Calculated properties

| Compound | Symmetry | System | Method | Remark | Result | lab value |
|---|---|---|---|---|---|---|
| tetragonal Pt3Pd | #139 | with the lattice vectors of PdCu3 | PBEsol+DMFT | - | calculated energy gap 0.00 eV | - |
| trigonal Pt2WSSe5 | #156 | - | rVV10 | - | formation energy -0.27 eV/atom | - |
| cubic Ni7Au | #225 | - | AM05 | - | total magnetic moment per atom 0.49 μB per atom | - |
| tetragonal Ti2Ca3O7 | #139 | with the lattice vectors of Sr3Ti2O7 | RS-DDH | - | calculated energy gap 3.74 eV | unstrained Ti2Ca3O7 (Cmc21): band gap = 3.94 eV (single crystal, 300 K, optical absorption) |
| orthorhombic IrWO4 | #65 | - | AM05 | - | DOS near EF (about ±0.2 eV) 0.282 states/eV per atom | - |
| monoclinic Zr2Cu4Se3S3 | #8 | - | PET-MAD-S 1.6 (machine-learned potential) | - | lowest optical-branch frequency at the BZ center (negative for an imaginary mode) -28.80 cm^-1 | - |
| tetragonal GaAgS2 | - | - | r2SCAN+D4 | without LO-TO splitting | highest optical phonon frequency at Γ 366 cm^-1 | highest zone-centre phonon = 368.3 cm⁻¹ (E(TO) mode) |
| Ra4TeSeF4 | Cmmm | - | optB88-vdW | doubtful | direction-averaged hole mass mh (harmonic mean) 0.739 mₑ | - |
| rhombohedral Sc2AsSe | #166 | - | MACE-MPA-0 (machine-learned potential) | - | volume per atom 20.7 Å3/atom | - |
| triclinic BiInRb2Br5Cl | #1 | - | DFT-r2SCAN | - | volume per atom 39.2 Å3/atom | - |
| tetragonal AlGa2ZnBa | #119 | - | HSE03+SOC | - | bulk modulus B0 52 GPa | - |
| Au3Ag3Al2 | P-62m | - | BEEF-vdW | - | DOS near EF (about ±0.2 eV) 0.234 states/eV per atom | - |
| rhombohedral Zn3CdO4 | #160 | - | DFT-r2SCAN | - | volume per atom 12.8 Å3/atom | - |
| monoclinic SnHfS2Se2 | #8 | - | HSE06+D3(BJ) | - | calculated energy gap 0.37 eV | - |
| TiPdGe | P-62m | +3.6% biaxial strain in the (0001) plane, other dimensions held | DFT-PBEsol | - | DOS near EF (about ±0.2 eV) 0.512 states/eV per atom; strain energy 41.11 meV per atom; mean biaxial stress (tension positive) 11.05 GPa | - |
| rhombohedral GaIn4As3Bi2 | #160 | - | DFT-PBEsol | - | G_Hill 22.26 GPa; isotropic Young's modulus in the Voigt–Reuss–Hill (VRH) scheme 57.71 GPa; C11 82.15 GPa; C12 31.69 GPa; C13 27.06 GPa; C33 89.01 GPa | - |